{"compound": "AlTaTi2C2", "space_group": "P63/mmc, no. 194", "method": "PET-OMat-S (machine-learned potential)", "average volume per atom [Å^3/atom]": 13.1}
{"compound": "Al3Pd5", "space_group": "Pbam, no. 55", "system": "under biaxial strain of +3% in the (010) plane", "method": "PET-OMat-S (machine-learned potential)", "average volume per atom [Å^3/atom]": 15.1}
{"compound": "SeI", "space_group": "Aea2, no. 41", "method": "rev-vdW-DF2", "average volume per atom [Å^3/atom]": 33.0}
{"compound": "hexagonal ZnSe", "method": "LDA", "average volume per atom [Å^3/atom]": 21.6, "experimental value": "volume = 22.39 Å³/atom (diffraction)"}
{"compound": "Zn3SnO4", "space_group": "P3m1, no. 156", "method": "PBEsol", "average volume per atom [Å^3/atom]": 13.2}
{"compound": "Zn3P2", "space_group": "P-3m1, no. 164", "method": "r²SCAN", "average volume per atom [Å^3/atom]": 16.6, "experimental value": "Zn3P2 (P42/nmc): volume = 18.59 Å³/atom (diffraction)"}
{"compound": "InCu", "space_group": "R-3m, no. 166", "method": "PET-MAD-S 1.6 (machine-learned potential)", "average volume per atom [Å^3/atom]": 17.6}
{"compound": "CoCuAl2", "space_group": "Fm-3m", "method": "MACE-MPA-0 (machine-learned potential)", "average volume per atom [Å^3/atom]": 12.1}